Computed values

## GaAlN2 (P4/nmm)
PBEsol+D3 results
calculated minimum direct energy gap: 2.162 eV

## NaZnIrH6 (F-43m)
SCAN results
calculated minimum direct energy gap: 3.962 eV

## O (Cmcm), under 3 GPa pressure
vdW-DF-cx results
calculated minimum direct energy gap: 1.029 eV

## Cs4AuCuAs2 (C2/m), -0.75% strain applied along the [100] axis
HISS results
calculated minimum direct energy gap: 1.876 eV

## Na2HgSiS2Se2 (Fmm2)
rSCAN results
calculated minimum direct energy gap: 1.508 eV

## GaB3PAs3 (Cm)
LAK results
calculated minimum direct energy gap: 1.008 eV

## BeHg2ZnTe4 (Pmm2)
GW (G₀W₀@r2SCAN) results
calculated minimum direct energy gap: 1.257 eV

## AcRhH6 (R-3m), -1% (0001) biaxial strain
DFT-PBEsol results
calculated minimum direct energy gap: 2.116 eV

## InGa3Al2N6 (Pmm2)
DD-r2SCANH results
calculated minimum direct energy gap: 3.223 eV

## scheelite-type ScVO4, +2% (110) biaxial strain
optB88-vdW results
calculated minimum direct energy gap: 2.231 eV
lab value: unstrained ScVO4 (I41/amd): optical gap 3.49 eV (77 K, lowest band of the luminescence excitation spectrum)

## CuBS2 (I-42d)
GLLB-SC results
calculated minimum direct energy gap: 3.059 eV
lab value: band gap 3.61 eV (powder, UV-Vis diffuse reflectance)

## CuAlSe2 (P4_2/m)
WC results
calculated minimum direct energy gap: 2.687 eV
lab value: CuAlSe2 (chalcopyrite, I-42d): band gap 2.7 eV (298 K)

## Li2CdSnBr6 (R3)
optB88-vdW results
calculated minimum direct energy gap: 2.642 eV

## LuGaSe2 (R-3m)
r2SCAN50 results
calculated minimum direct energy gap: 3.991 eV

## GeSnS2Se2 (Cm), constrained to the ZrSnS2Se2 lattice
rVV10 results
remark: doubtful: the gap is so narrow that the bands may be crossed or inverted
calculated minimum direct energy gap: 0.117 eV

## MgZnO2 (P-6m2), under 3 GPa pressure
HSE06@PBE results
calculated minimum direct energy gap: 3.933 eV
lab value: MgZnO2 (alloy, P63mc): band gap 4.5 eV (film)